Computed values

Formula	Space group	System	Functional	Computed band gap [eV]	expt.
SSeW	R3m	freestanding sheet, 2 layers	HSE06@PBE	1.48	SSeW (R3m): optical gap 1.84 eV (film, 1 layer, photoluminescence band centre)